Calculated properties

[hybrid DFT (HSE06)] tetragonal Ta₃In (No. 123), biaxially strained by +2.4% in the (100) plane: volume = 19.2 Å³ per atom
[PET-MAD-S 1.6 (machine-learned potential)] triclinic In₂Si₂S₃O₃ (No. 1), [001] axis strained uniaxially by -1%: volume = 17.0 Å³ per atom
[MS2] BaSrCa2Sb2O (I4mm): volume = 29.0 Å³ per atom
[hybrid DFT (HSE06)] InAuI2 (C2/m), +1% uniaxial strain along [100]: volume = 42.4 Å³ per atom
[TM] θ-Al₂Cu (No. 140): volume = 14.2 Å³ per atom [lab value: volume = 14.96 Å³/atom (diffraction)]
[hybrid DFT (HSE06)] cubic BaPt₄Cd (No. 216), biaxially strained by +1% in the (001) plane: volume = 19.6 Å³ per atom
[DFT (r2SCAN)] orthorhombic Cs₄Br₂IClF₄ (No. 38): volume = 31.5 Å³ per atom
[DFT-PBEsol] trigonal Pd₉CdIn₂ (No. 164): volume = 15.6 Å³ per atom
[WC] tetragonal Ce₂BiO₂ (No. 139): volume = 20.3 Å³ per atom [lab value: volume = 22.35 Å³/atom (diffraction)]
[MACE-MPA-0 (machine-learned potential)] tetragonal ordered TiCd₀.₇₅Hg₀.₂₅ (No. 139): volume = 18.6 Å³ per atom
[r2SCAN+SOC] orthorhombic Rb₃K₃Hg₃Te₂Se (No. 44), at p = 3 GPa: volume = 31.8 Å³ per atom
[r2SCAN+SOC] orthorhombic TaWMo₂P₄ (No. 42): volume = 14.8 Å³ per atom
[PBEsol+U] trigonal MgBeZn₄Se₆ (No. 156): volume = 21.5 Å³ per atom
[DFT (r2SCAN)] monoclinic MgZnP (No. 12): volume = 18.4 Å³ per atom
[DFT-PBEsol] trigonal InGa₅Bi₆ (No. 156): volume = 32.8 Å³ per atom
[PET-OMAD-S (machine-learned potential)] Ti3TaNb2Mo3Al3 (Cmm2): volume = 16.1 Å³ per atom
[r2SCAN+D4+SOC] orthorhombic HgP₂ (No. 33), [001] axis strained uniaxially by -1.5%: volume = 22.4 Å³ per atom
[BEEF-vdW] rhombohedral ordered Ge₀.₄Si₀.₆ (No. 166): volume = 21.7 Å³ per atom
[LC-ωPBE+SOC] orthorhombic ordered Cs₂CdSn₀.₅Si₀.₅ (No. 38): volume = 43.0 Å³ per atom
[DFT-PBEsol] cubic NaRa₂O₆I (No. 225): volume = 15.1 Å³ per atom
[DFT (LDA)] NbIrCo2 (P4/mmm), -1.6% biaxial strain in the (110) plane: volume = 12.3 Å³ per atom
[EAM (force field)] orthorhombic Ta₂FeCoPt₄ (No. 65): volume = 14.5 Å³ per atom
[DFT (r2SCAN)] trigonal Pd₂PtIn₃ (No. 164): volume = 17.6 Å³ per atom
[DFT (r2SCAN)] orthorhombic RePd₂ (No. 63): volume = 14.6 Å³ per atom